Calculated properties

According to Hartree-Fock+SOC, Rb2CuAuC4 (Pmmm) (at 0.5 GPa) has an atomic volume of 29.1 Å3/atom.
At the HSE06+D3(BJ) level, monoclinic In$_2$SiGeS$_6$ (Cm, #8) shows a bulk modulus B of 39 GPa.
At the r²SCAN level, monoclinic Sr$_2$Mg$_2$Pd$_2$SnGe$_3$ (C2, #5) shows a ρ of 5.864 g/cc, an average nearest-neighbor distance ⟨d$_{NN}$⟩ of 2.757 Å, a cell length a of 6.208 Å, a lattice parameter b of 11.34 Å, a c-axis length of 6.223 Å and a β (conventional cell) of 90.59 °.
According to PET-MAD-S 1.6 (machine-learned potential), monoclinic CuPb$_2$As$_3$ (Cc, #9) has an atomic volume of 27.5 Å3/atom.
According to rMS-RPBEl, orthorhombic MgLu$_3$O (Pmmm, #47) (lattice fixed to that of MgSc$_3$O) has a theoretical band gap of 0.00 eV.
At the SevenNet-l3i5 (machine-learned potential) level, rhombohedral SnSi$_3$ (R3m, #160) ((0001) plane strained biaxially by -1.6%) shows an atomic volume of 23.4 Å3/atom.
At the TM level, tetragonal Cs$_2$SnCl$_4$I$_2$ (I4/mmm, #139) shows a heat of formation of -1.54 eV atom⁻¹.
At the DD-r2SCANH level, tetragonal CsCdP (P4/nmm, #129) shows a theoretical smallest direct gap of 1.369 eV.
At the r²SCAN level, ceria (CeO2) (Fm-3m) (-4.5% biaxial strain in the (110) plane, other dimensions held) shows a lowest Γ-point phonon frequency excluding acoustic modes (imaginary reported as negative) of 330.0 cm⁻¹, an average electronic part of the relative permittivity of 6.662 and a long-wavelength index of refraction (isotropic average) of 2.581. As measured, unstrained CeO2 (Fm-3m) has an electronic permittivity of 5.31 (single crystal, transmissivity and reflectivity) and a refractive index of 2.42 (at 589 nm).
At the HSE06+BSE level, Sr5CdO6 (C2/m) shows a 589 nm refractive index with excitonic contributions included of 2.120.
At the r2SCAN+D3(BJ) level, AsSeCl (R3m) shows a lowest Γ-point phonon frequency excluding acoustic modes (imaginary reported as negative) of 96.67 cm⁻¹.
At the PET-OMat-S (machine-learned potential) level, rhombohedral Ta$_2$WB$_6$ (R$\bar{3}$m, #166) shows a bulk modulus B of 292 GPa.
According to ωB97X, tetragonal Rb$_2$MgI$_4$ (I4/mmm, #139) (lattice fixed to that of Cs$_2$MgI$_4$) has a theoretical smallest direct gap of 8.163 eV.
According to MACE-MPA-0 (machine-learned potential), cubic TaHf$_3$C$_4$ (Pm$\bar{3}$m, #221) has a G$_{VRH}$ of 223.3 GPa, a Hill-averaged Young's modulus of 539.9 GPa, an elastic stiffness c11 of 634.4 GPa, an elastic stiffness c12 of 147.0 GPa, an elastic stiffness c44 of 210.6 GPa and a VRH Poisson's ratio of 0.209.
At the SevenNet-0+D3(BJ) (machine-learned potential) level, monoclinic RhAlCl$_6$ (C2, #5) (remark: without LO-TO splitting) shows a top zone-centre optical mode of 316 cm⁻¹.
According to GGA-PBEsol, Cu2Sb-type manganese aluminum germanide (P4/nmm, #129) (at 15 gigapascals) has a net spin moment of 0.57 μ_B/atom. When MnAlGe (Cu2Sb type, P4/nmm) at ambient pressure is measured, the saturation moment per atom is 0.567 μB (spontaneous moment).
According to MACE-MPA-0 (machine-learned potential), trigonal Pb$_4$Hg$_2$Se$_5$Te (P$\bar{3}$m1, #164) (remark: without LO-TO splitting) has a top zone-centre optical mode of 161 cm⁻¹.
According to CAM-B3LYP, LiCuAl2SeTe3 (P1) has a bulk modulus B of 43 GPa.
At the SevenNet-0 (machine-learned potential) level, AsP3 (R3) (remark: doubtful: it relaxed to a cell whose proportions differ from the given one's by over 8%) shows an atomic volume of 21.4 Å3/atom.
According to HSE06, rhombohedral In$_2$Al$_5$As$_7$ (R3m, #160) has a theoretical smallest direct gap of 1.737 eV.
At the r²SCAN level, orthorhombic Ti$_2$Ni$_3$Pd$_3$ (C222, #21) shows a heat of formation of -0.46 eV atom⁻¹.
At the MACE-MPA-0+D3(BJ) (machine-learned potential) level, triclinic AgInSnTe$_2$Se$_2$ (P1, #1) shows a G$_{VRH}$ of 12.88 GPa, a Hill-averaged Young's modulus of 33.88 GPa, a highest Gamma-point phonon wavenumber of the calculated cell of 208.0 cm⁻¹, a ΔH$_{mix}$ relative to AgInSnTe$_4$ (I$\bar{4}$) and AgInSnSe$_4$ (I$\bar{4}$) of 2.161 meV/atom, a VRH Poisson's ratio of 0.315 and an isotropic aggregate V$_P$ of 2.850 km/s.
At the DD-RSH-CAM level, RbMgH2F (P4/mmm) (+2.25% uniaxial strain along [110]) shows a theoretical smallest direct gap of 6.697 eV.
According to optB88-vdW, cubic NbTi$_2$ (Fd$\bar{3}$m, #227) (lattice fixed to that of NbV$_2$) has a density of electronic states g(E) within roughly 0.2 eV on either side of the Fermi level of 1.654 states/eV per atom.
At the r2SCAN+D4 level, tetragonal GaSb$_2$O$_4$Br (P4/mmm, #123) (lattice fixed to that of InSb$_2$O$_4$Br) shows a strong optical absorption onset E$_{onset}$ at 10 μm⁻¹ of 3.054 eV, a reflectivity R(λ = 589 nm) of 21.20 %, an index of refraction at 589 nm of 2.705, a k at 589 nm of 0.050, an index of refraction at 193 nm of 1.546 and a k at 193 nm of 2.049.
At the r²SCAN level, rhombohedral PbZn$_3$Te$_4$ (R3m, #160) shows an atomic volume of 32.4 Å3/atom.
According to HSE06, monoclinic MgSF (C2/m, #12) has an atomic volume of 17.0 Å3/atom.
According to non-SCC DFTB (tight binding), low quartz (silicon dioxide) has an atomic volume of 12.3 Å3/atom. As measured, it has a volume of 12.56 Å³/atom (diffraction).
At the GGA-PBEsol level, rhombohedral NaGeCl$_3$ (R3c, #161) ((0001) plane strained biaxially by +2.25%) shows a theoretical band gap of 3.20 eV.
At the GGA-PBEsol level, tetragonal CsInF$_2$Cl$_2$ (P4/mmm, #123) shows a heat of formation of -2.09 eV atom⁻¹.
According to vdW-DF-cx, alpha-tungsten diphosphide (+3% strain along [100], no Poisson relaxation) has a density of electronic states g(E) within roughly 0.2 eV on either side of the Fermi level of 0.314 states/eV per atom.
According to GGA-PBEsol, gamma-TiCu (P4/nmm, #129) (+4.5% shear deformation between [100] and [001]) has a lowest Γ-point phonon frequency excluding acoustic modes (imaginary reported as negative) of 171.1 cm⁻¹.